Computed values

beryllia [No. 136]
functional: PET-OMat-S (machine-learned potential)
average volume per atom: 7.3 Å³/atom
measured: volume = 6.97 Å³/atom (diffraction)

barium zirconium titanium oxide (Ba$_3$ZrTi$_2$O$_9$) [No. 99], uniaxial strain ∥ [001]: -0.5%
functional: MACE-MPA-0+D3(BJ) (machine-learned potential)
average volume per atom: 13.7 Å³/atom

Mo-Co compound MoCo [No. 221]
functional: PBEsol
remark: not the ground state
average volume per atom: 13.0 Å³/atom

Pd$_5$Ge$_2$Si$_3$ [No. 12], at 6 GPa
functional: PET-OMAD-S (machine-learned potential)
average volume per atom: 14.8 Å³/atom

tantalum vanadium oxide (TaVO$_5$) [No. 11], at 20 GPa
functional: MACE-MPA-0 (machine-learned potential)
average volume per atom: 12.0 Å³/atom
measured: TaVO5 (Pnma) at ambient pressure: volume = 16.19 Å³/atom (diffraction)

cubic zirconium oxide [No. 225]
functional: SCAN
average volume per atom: 10.9 Å³/atom
measured: volume = 10.99 Å³/atom (diffraction)

Cd6S5Se [P-4m2]
functional: rev-vdW-DF2
average volume per atom: 26.1 Å³/atom

TaTiSiGe [No. 31]
functional: PBE
average volume per atom: 16.2 Å³/atom

Fe$_2$NF [No. 115], at 5 GPa
functional: PBEsol
average volume per atom: 9.4 Å³/atom

Fe-Pt-Ni compound FePt$_2$Ni [No. 65], +2% isotropic strain within the (001) plane
functional: PBEsol
average volume per atom: 13.4 Å³/atom

WMoTe4 [P-6m2]
functional: rev-vdW-DF2
average volume per atom: 25.4 Å³/atom

hexagonal La2O3 [P-3m1]
functional: RPBE
average volume per atom: 17.1 Å³/atom
measured: La2O3 (Ia-3): volume = 18.62 Å³/atom (diffraction)